compound; space group; system; method; remark; computed E_g [eV]; lab value
half-Heusler HfPdSn; F-43m; -; r2SCAN; -; 0.48; -
PtCu; P-6m2, no. 187; -; BLYP; -; 0.00; -
zinc-blende cadmium selenide; -; -; PBE; -; 0.50; band gap 1.7 eV (sphalerite, 300 K, direct)
magnesium oxide; Fm-3m, no. 225; -; r2SCAN; -; 5.74; band gap 7.7 eV (direct, optical)
copper indium oxide; I-42d, no. 122; -; PBE; -; 0.00; -
rock-salt barium telluride; -; (001)-plane biaxial strain: +2%, cell clamped out of plane; r2SCAN; -; 2.04; -
zinc-blende ZnO; -; under 6 GPa pressure; GW (G0W0@PBE); -; 1.93; ZnO (zinc blende, F-43m) at ambient pressure: band gap 3.27 eV
InBNP; P3m1, no. 156; -; r2SCAN; doubtful: the gap is so narrow that the bands may be crossed or inverted; 0.11; -
hexagonal lithium phosphide; -; -; LDA; -; 0.61; -
SnAl2; Fm-3m, no. 225; cell parameters taken from Mg2Sn; PBE; -; 0.00; -
rock-salt calcium telluride; Fm-3m, no. 225; under 1 GPa pressure; r2SCAN; -; 1.91; CaTe (Fm-3m) at ambient pressure: optical gap 4.1 eV
zinc telluride; R3m, no. 160; -; HSE06; -; 2.27; ZnTe (cubic, F-43m): band gap 2.26 eV (300 K)
rutile-type silica; -; under 2.5 GPa pressure; PBE0@PBE; -; 8.40; SiO2 (P42/mnm) at ambient pressure: optical gap 8.75 eV (single crystal, 290 K, optical absorption threshold)
PtCs2C2; P-3m1, no. 164; -; PBE; -; 1.25; -
zinc-blende aluminum arsenide; -; under 0.5 GPa pressure; HSE06; -; 2.12; AlAs (F-43m) at ambient pressure: band gap 2.16 eV (approximate)
MoTa; P4/nmm, no. 129; -; PBE; -; 0.00; -
WMoC2; P-6m2, no. 187; -; r2SCAN; -; 0.00; WMoC2 (hexagonal, P-6m2): band gap 0 eV (a metal, no gap)
Ga3Li; Pm-3m, no. 221; -; SCAN; -; 0.00; -
rock-salt silver bromide; Fm-3m, no. 225; -; PBEsol; -; 0.50; band gap 2.5 eV (powder, UV-vis diffuse reflectance)
rock-salt barium sulfide; -; under 6 GPa pressure; GW (G0W0@PBEsol); -; 3.12; BaS (rock salt, Fm-3m) at ambient pressure: band gap 3.8 eV (indirect)
Nb2GaC MAX phase; P63/mmc; -; rev-vdW-DF2; -; 0.00; -
YRbS2; R-3m, no. 166; biaxially strained by +0.8% in the (0001) plane; HSE06@PBE; -; 3.39; YRbS2 (R-3m): band gap 4.04 eV (doped, band edge in photoluminescence excitation)
NaCl-type cadmium telluride; -; -; LDA; -; 0.00; CdTe (zinc blende, F-43m): band gap 1.5 eV
antifluorite lithium telluride; -; under 4.5 GPa pressure; GW (G0W0@PBE); -; 3.39; -